{"formula": "Li5Sn", "sg": "Immm", "xc": "r²SCAN", "cell volume per atom [Å3/atom]": 18}
{"formula": "lanthanum cobaltite", "sg": "#62", "xc": "r²SCAN", "spin polarisation of the current along its most favourable direction [%]": 0.0, "largest altermagnetic band splitting [eV]": 0.00, "average altermagnetic spin splitting [eV]": 0.000, "E(lowest non-altermagnetic order) − E(lowest altermagnetic order) [meV per magnetic atom]": -40.6}
{"formula": "Lu6PtI10", "sg": "#2", "xc": "HSE", "calculated electronic band gap [eV]": 1.4}
{"formula": "LaCu3S3", "sg": "#63", "xc": "GGA-PBE", "cell volume per atom [Å3/atom]": 18}
{"formula": "silicon-I", "xc": "the RPA on the volume (on PBEsol's orbitals)", "RPA equilibrium volume [Å3/atom]": 20.18, "observed": "volume 20.02 Å³/atom (300 K, diffraction)"}
{"formula": "Li2PbMnS4", "sg": "#121", "xc": "r²SCAN", "calculated electronic band gap [eV]": 0.0}
{"formula": "MnGaGe", "sg": "P4/nmm", "xc": "GGA-PBE", "cell volume per atom [Å3/atom]": 15}
{"formula": "TlNiCl3", "sg": "#221", "xc": "PBE0", "net magnetization [Bohr magnetons per atom]": 0.0}
{"formula": "Rb2Te3", "sg": "Pnma", "xc": "r2SCAN+rVV10", "energy released on O2 uptake [eV per molecule]": 3.80, "relative mass taken up as O2 in the first step [%]": 4.3}
{"formula": "Ba4Cu2Sc2O9", "sg": "#69", "xc": "r²SCAN", "cell volume per atom [Å3/atom]": 16}
{"formula": "Na6CuPd2O6", "sg": "#65", "xc": "a learned potential, which relaxed it where DFT didn't", "MLFF-relaxed volume [Å3/atom]": 13.00, "E_form (relaxed and evaluated with an ML potential) [eV atom⁻¹]": -1.222, "distance to the convex hull for the structure optimised solely with a machine-learnt potential [meV per atom]": 37}
{"formula": "andradite (Ca3Fe2Si3O12)", "xc": "r2SCAN+U", "K0 [GPa]": 155, "observed": "bulk modulus 157 GPa (andradite, garnet, single crystal, 298 K, adiabatic, 96 mol% andradite)"}
{"formula": "calcium azide", "sg": "#70", "xc": "r²SCAN", "calculated smallest direct gap [eV]": 3.89}
{"formula": "CsCuCl5", "sg": "#15", "xc": "GGA-PBE", "cell volume per atom [Å3/atom]": 33}
{"formula": "NaScSn", "sg": "#62", "xc": "HSE", "calculated electronic band gap [eV]": 0.9}
{"formula": "Ta5Zn18", "sg": "#47", "case": "no spin", "xc": "r²SCAN", "cell volume per atom [Å3/atom]": 15}